DFT results

[GFN1-xTB (tight binding)] Ga2Al2As3Bi [Cmm2, #35]: compression modulus = 49 GPa
[PET-MAD-S 1.6 (machine-learned potential)] ordered RbCd0.5Zn0.5F3 [Fm-3m, #225]: compression modulus = 72 GPa
[DFT (PBEsol)] LiTaRuPb [F-43m]: compression modulus = 162 GPa
[DFT (PBEsol)] Pb3Si3Ge2 [Pmm2, #25]: compression modulus = 51 GPa
[DFT (PBEsol)] CaCdSn2O6 [Imm2, #44]: compression modulus = 165 GPa
[DFT (r2SCAN)] K2NiCl4 [P4/mmm, #123]: compression modulus = 16 GPa
[DFT (PBEsol)] La2TeH4 [R-3m, #166]: compression modulus = 69 GPa
[rVV10] InAlS3 [Cmc21]: compression modulus = 40 GPa
[PET-MAD-S 1.6+D3(BJ) (machine-learned potential)] CsGeSe3 [P-1]: compression modulus = 16 GPa
[PET-OMat-S (machine-learned potential)] TaWCN [Pmm2, #25]: compression modulus = 362 GPa
[PET-MAD-S 1.6 (machine-learned potential)] Ti2WCu6 [P6/mmm, #191]: compression modulus = 151 GPa
[DFT (PBEsol)] Ag3In [P-6m2, #187]: compression modulus = 95 GPa
[DFT (PBEsol)] SrTeF6 [Fm-3m, #225]: compression modulus = 48 GPa
[PET-OMAD-S (machine-learned potential)] ordered Si2.5Ge0.5C2 [Cm, #8]: compression modulus = 173 GPa
[DFT (PBEsol)] rutile-type silicon(IV) oxide: compression modulus = 294 GPa [experimental value: bulk modulus = 316.1 GPa (single crystal, Hill average of measured single-crystal constants)]
[hybrid DFT (HSE06)] Lu4NO3 [Pm-3m, #221]: compression modulus = 166 GPa
[DFT (PBEsol)] TiCuGaAl [Pmmm]: compression modulus = 130 GPa
[hybrid DFT (HSE06)] Zr4AgCu [P4/mmm, #123]: compression modulus = 107 GPa
[DFT (PBEsol)] LaPtGa3 [I4mm, #107]: compression modulus = 99 GPa
[hybrid DFT (HSE06)] TaV2Mo5 [I4/mmm]: compression modulus = 260 GPa
[MACE-MPA-0 (machine-learned potential)] CaNiC2 [Amm2, #38]: compression modulus = 109 GPa
[SevenNet-l3i5 (machine-learned potential)] Mg2Ta2O7 [Fd-3m, #227]: compression modulus = 149 GPa
[PET-OMAD-S (machine-learned potential)] A15 trimolybdenum silicide: compression modulus = 248 GPa
[DFT (PBEsol)] Ca2AuZn3 [Cm]: compression modulus = 59 GPa
[DFT (PBEsol)] Zr2TiO [C2/c, #15]: compression modulus = 144 GPa
[PET-OMat-S (machine-learned potential)] Ca4NSbTe [Cmcm, #63]: compression modulus = 45 GPa
[hybrid DFT (HSE06)] Ti2InB6 [R-3m, #166]: compression modulus = 228 GPa
[PET-OMat-S (machine-learned potential)] IrRuCu2Al4 [Cmm2, #35]: compression modulus = 166 GPa
[DFT (PBEsol)] Sr3NF3 [P21/m]: compression modulus = 56 GPa
[PET-OMAD-S (machine-learned potential)] HfScZn2 [Fm-3m, #225]: compression modulus = 96 GPa
[MACE-MPA-0 (machine-learned potential)] InGa2BSb4 [R3m, #160]: compression modulus = 50 GPa
[SevenNet-0+D3(BJ) (machine-learned potential)] Sr2Ca4GeO8 [I4/mmm]: compression modulus = 102 GPa